In<sub>2</sub>Si<sub>2</sub>O<sub>7</sub> (C2/m), at 3 GPa by vdW-DF-cx → cell volume per atom 12 Å3/atom; vs experiment: In2Si2O7 (C2/m) at ambient pressure: volume 11.89 Å³/atom (300 K, diffraction)
Co<sub>4</sub>CuNiAl<sub>2</sub> (Cmmm) by PBEsol+DMFT → largest persistent d-electron local moment in the paramagnet 0.639 μ_B, max. instantaneous d moment 1.492 μ_B, mass enhancement m*/m 2.022
MgZn5S5Se (P3m1) by GGA-PBEsol → cell volume per atom 20 Å3/atom
V<sub>3</sub>NiN (Pm-3m), lattice parameters set to V<sub>3</sub>PtN values by r²SCAN (remark: doubtful: the cells may be in different spin or electronic states, so their differences needn't come from the stated change) → B<sub>0</sub> 194 GPa
Ba<sub>2</sub>CaO<sub>3</sub> (P-3m1) by HSE → computed E<sub>g</sub> (direct) 3.837 eV
GeHfO<sub>3</sub> (R3m) by MACE-MPA-0 (machine-learned potential) → B<sub>0</sub> 117 GPa
Ga<sub>2</sub>TeSe (Ima2), biaxial ε<sub>∥</sub> = +3%, (001) plane by DFT-LDA → elastic strain energy 9.146 meV per atom, average in-plane stress (tensile positive) 1.977 GPa
SbInPAs (R3m), at 1 GPa by r²SCAN+rVV10 → lattice parameter a 4.051 Å, c-axis length 24.68 Å, density 4.864 g/cm^3, mean nearest-neighbour distance 2.600 Å, minimum first-shell coordination distance d<sub>min</sub> of In 2.468 Å, distance from In to its farthest first-shell neighbor 2.772 Å
hexagonal K<sub>3</sub>Bi (P6<sub>3</sub>/mmc), at 1 GPa by r²SCAN → lowest zone-centre optic mode frequency (negative when imaginary) 31.16 cm-1
Lu<sub>2</sub>Cu<sub>2</sub>S<sub>5</sub> (P4<sub>2</sub>/m), lattice parameters set to La<sub>2</sub>Cu<sub>2</sub>S<sub>5</sub> values by HSE → computed band gap 0.0 eV
In<sub>2</sub>Al<sub>6</sub>P<sub>5</sub>As<sub>3</sub> (P3m1) by r²SCAN → cell volume per atom 23 Å3/atom
Pb<sub>3</sub>CdS<sub>4</sub> (Imma) by MS0 → electron effective mass 0.27 m_0
In6AlAs5Sb2 (R3m) by PET-OMAD-S (machine-learned potential) → B<sub>0</sub> 50 GPa
TiMnFePt (F-43m), +2.25% biaxial strain in the (001) plane, other dimensions held by GGA-PBEsol → orbital moment of the most magnetic element 0.026 μ_B, elastic strain energy 16.00 meV per atom, average in-plane stress (tensile positive) 8.318 GPa
Sb<sub>3</sub>S<sub>4</sub> (P6<sub>3</sub>/m) by r²SCAN → cell volume per atom 25 Å3/atom
Kr (Im-3m) by SCAN0 → computed E<sub>g</sub> (direct) 9.779 eV; vs experiment: Kr (solid, Fm-3m): band gap 11.7 eV (from Wannier series limit, n=2 and 3 lines, optical exciton series)
TaNi6Cd (P4/mmm) by BEEF-vdW → reflectivity at 589 nm 62.75 %, refractive index at a wavelength of 589 nm 3.073, k at 589 nm 4.051, refractive index at a wavelength of 193 nm 1.277, k at 193 nm 1.850
Mn<sub>2</sub>Pd<sub>5</sub>Co (P3m1) by r²SCAN → density 9.959 g/cm^3, mean nearest-neighbour distance 2.632 Å, lattice parameter a 2.794 Å, c-axis length 17.29 Å, mean distance d<sub>avg</sub> of the 12 nearest atoms from the Pd site 2.774 Å
β-ZrSi by TM → D(E) averaged from about 0.2 eV below to about 0.2 eV above E<sub>F</sub> 0.281 states/eV per atom, Fermi-surface average of v<sub>F</sub> 4.768 10⁵ m/s
Ca2Ir4ZnSi3 (P-4m2) by r²SCAN → D(E) averaged from about 0.2 eV below to about 0.2 eV above E<sub>F</sub> 0.299 states/eV per atom, arithmetic mean of the Voigt and Reuss shear moduli 58.79 GPa, E<sub>VRH</sub> 157.3 GPa, elastic constant C<sub>11</sub> 244.8 GPa, elastic constant C<sub>12</sub> 110.0 GPa, elastic constant C<sub>13</sub> 129.4 GPa
PtPd<sub>6</sub>Cu (P4/mmm), lattice parameters set to PtPd<sub>6</sub>Au values by GGA-PBEsol → computed band gap 0.0 eV
Ge<sub>3</sub>Sn<sub>2</sub>SeTe<sub>4</sub> (Imm2), biaxial ε<sub>∥</sub> = +3%, (001) plane by HSE → cell volume per atom 30 Å3/atom
HgGe<sub>2</sub>SnTe<sub>4</sub> (Cmmm) by r²SCAN → D(E) averaged from about 0.2 eV below to about 0.2 eV above E<sub>F</sub> 0.327 states/eV per atom
cubic Laves phase ZrCo<sub>2</sub> by r²SCAN → B<sub>0</sub> 201 GPa; vs experiment: bulk modulus 153 GPa
InSb<sub>3</sub>S<sub>2</sub>Te<sub>4</sub> (Pm), biaxial ε<sub>∥</sub> = +2%, (001) plane by SevenNet-0+D3(BJ) (machine-learned potential) → elastic strain energy 3.133 meV per atom, average in-plane stress (tensile positive) 0.857 GPa
Nb<sub>4</sub>Si<sub>4</sub>BiSb<sub>3</sub> (I4mm) by PET-OMat-S (machine-learned potential) → cell volume per atom 19 Å3/atom
Hg7Ag2 (P-31m) by r²SCAN → D(E) averaged from about 0.2 eV below to about 0.2 eV above E<sub>F</sub> 0.310 states/eV per atom
Hf<sub>5</sub>AgIn<sub>4</sub> (P4/mmm) by HSE → D(E) averaged from about 0.2 eV below to about 0.2 eV above E<sub>F</sub> 0.406 states/eV per atom
Au9Li2Cu (Cmmm) by r²SCAN → cell volume per atom 16 Å3/atom
BeO (P4<sub>2</sub>/mnm), under biaxial strain of +3% in the (100) plane, other dimensions fixed by SCAN → computed band gap 7.5 eV; vs experiment: unstrained BeO (P63mc): band gap 10.59 eV (ground-state structure, not zinc-blende)
LiCdInSe3 (Cm) by GGA-PBEsol (remark: doubtful) → average electronic part of the relative permittivity 6.665, direction-averaged n(0) 2.582
AlGaSe<sub>2</sub>Te (R3m) by rev-vdW-DF2 → cell volume per atom 25 Å3/atom